DFT results

[PBE0@PBE] α-Si3N4: calculated largest gap near EF = 6.802 eV, calculated E_LUMO − E_HOMO = 6.802 eV; vs measured: optical gap = 5.6 eV (powder, diffuse reflectance edge)